Calculated properties

With HSE06, we obtain for GaAlN₂ (P3m1, trigonal) a calculated band gap E_g of 4.2 eV.
With r²SCAN, we obtain for tricalcium aluminate (Ca₃Al₂O₆) (P1, triclinic) a V/N of 15 A^3/atom. As measured, Ca3Al2O6 (Pm-3m) has a volume of 13.43 Å³/atom (diffraction).
Calculations on the (201̄) face of Ag₂CdGeTe₂Se₂ (C2, monoclinic) (slab: large) with the study of adsorption in HSE06 (starting from r²SCAN+rVV10's structures) yield a HSE06 adsorption energy of CO of -0.28 eV.
With r²SCAN+D4, we obtain for trigonal Bi₂Ge₂Te₅ a crystallographic density D_x of 7.08 g/cm³ and an E_hull (compound itself excluded from the hull) of 43 meV per atom. Experimentally, it has a density of 7.17 g/cm³ (trigonal, 293 K, from X-ray cell).